How well do first-principles methods describe Ba2Co2ClF7 (P21/m)?

Volume. Calculations give 15.89 Å³/atom with r2SCAN+U. Measurements give 15.86 Å³/atom (diffraction).